Task: estimate the PET-OMat-S (machine-learned potential) result for intermetallic HfIn₂Zn (#119).
Answer: Hill shear modulus 27.49 GPa, polycrystalline Young's modulus (Hill) 73.89 GPa, elastic tensor component C11 98.06 GPa, elastic tensor component C12 89.36 GPa, elastic tensor component C13 54.76 GPa and elastic tensor component C33 118.0 GPa

Task: estimate the LDA result for ZrSi2-type hafnium digermanide.
Answer: formation energy per atom -0.58 eV per atom

Task: estimate the HSE06 result for zinc-blende GaSb (F-43m) (+2% biaxial strain in the (001) plane).
Answer: theoretical Eg (direct) 0.466 eV, strain-induced change in total energy 6.116 meV per atom and half-trace of the in-plane stress tensor (compression negative) 1.747 GPa
When unstrained GaSb (F-43m) is measured, the band gap is 0.67 eV.

Q: What does r2SCAN give for ordered Ga₀.₅Al₀.₅N (#115) (2.5 GPa)?
A: The atomic volume is 10.8 Å³/atom.

Task: estimate the PBEsol result for the scandium silver oxide ScAgO₂ (#194) (biaxial ε∥ = -1%, (0001) plane).
Answer: average electron effective mass 0.57 m₀

Task: estimate the PBEsol result for NbO-type tungsten mononitride (biaxial ε∥ = +2%, (001) plane).
Answer: average DOS within approximately ±0.2 eV of the Fermi level 0.300 states/eV per atom, free-carrier plasma energy averaged over all directions 5.430 eV, ħω_p,ab 5.438 eV, ħω_p,c 5.415 eV, direction-averaged ρλ 11.23 10⁻¹⁶ Ω m² and resistivity–mean free path product in the basal plane 11.28 10⁻¹⁶ Ω m²

Q: What does optPBE-vdW give for Ag₂SrSiS₃Se (#1) (fixed BaAg₂SiS₃Se cell)?
A: The theoretical Eg (direct) is 1.302 eV.

Task: estimate the vdW-DF-cx result for TlPbTeCl (R3m).
Answer: atomic volume 33.2 Å³/atom

Task: estimate the evGW@r2SCAN result for K2Sn2Se5S (P1).
Answer: theoretical bandgap 2.74 eV

Q: What does HSE06 give for ordered In₀.₆Ga₀.₄P₀.₆Sb₀.₄ (#160)?
A: The atomic volume is 27.0 Å³/atom.

Task: estimate the PBEsol+D3(BJ) result for Zn₅MgS₄Se₂ (#156) (biaxial ε∥ = -1%, (0001) plane).
Answer: atomic volume 19.9 Å³/atom

Task: estimate the PET-OMAD-S (machine-learned potential) result for the yttrium copper antimonide YCu₃Sb₂ (#164).
Answer: minimum optical phonon frequency ω_min at the Γ point (imaginary modes negative) 55.89 1/cm

Task: estimate the MACE-MPA-0 (machine-learned potential) result for the hafnium tantalum tungsten silicide HfTaW₂Si₂ (#42).
Answer: atomic volume 15.6 Å³/atom

Q: What does rVV10 give for the magnesium platinum sulfide MgPt₃S₈ (#166)?
A: The atomic volume is 19.8 Å³/atom.

Task: estimate the optB86b-vdW result for Co3Zn (P-6m2).
Answer: net magnetization 1.05 μ_B/atom

Q: What does PBEsol+DMFT give for intermetallic Hf₃Ru₂Ni (#123)?
A: The largest persistent d-electron local moment in the paramagnet is 0.172 Bohr magnetons, the largest instantaneous d-shell moment m_inst is 1.458 Bohr magnetons and the effective mass enhancement is 1.186.